DFT results

| Crystal | Space group | System | Theory | Remark | Result | experiment |
|---|---|---|---|---|---|---|
| tetragonal TaNi2Cu intermetallic | I-4m2 | - | r2SCAN meta-GGA | doubtful | Drude plasma energy ħω_p along the c axis 1.890 eV | - |
| Sc4Al3N7 | R3m | - | GGA-PBEsol | - | bulk modulus K 229 GPa | - |
| rhombohedral AgInSe2 (silver indium selenide) | R-3m | under biaxial strain of +0.75% in the (11-20) plane | r2SCAN+D4 | - | calculated band gap 0.00 eV | unstrained AgInSe2 (chalcopyrite, I-42d): band gap 1.2 eV (298 K) |
| tetragonal SrO (strontium oxide) | P4_2/mnm | same cell size and shape as BaO | WC | without LO-TO splitting | highest optical phonon frequency at Γ 365 1/cm | unstrained SrO (Fm-3m): highest zone-centre phonon 224.2 cm⁻¹ (TO mode) |
| hexagonal Ti2InP (titanium indium phosphide) | P6_3/mmc | - | MACE-MPA-0 (machine-learned potential) | without LO-TO splitting | highest optical phonon frequency at Γ 392 1/cm | - |
| rhombohedral Cd2 Se1 Sn2 Te3 | R3m | same cell size and shape as Pb2Sn2SeTe3 | rev-vdW-DF2 | doubtful: the cells may differ in a second way, such as a distortion that only some of them made, so their differences needn't come from the stated change | calculated band gap 0.00 eV | - |
| MgHg3S2Se2 | R3m | - | AM05 | - | ΔHf -0.45 eV/atom | - |
| monoclinic N1 O1 Sb1 | Cc | under biaxial strain of +1% in the (001) plane | rev-vdW-DF2 | - | atomic volume 19.8 Å^3/atom | - |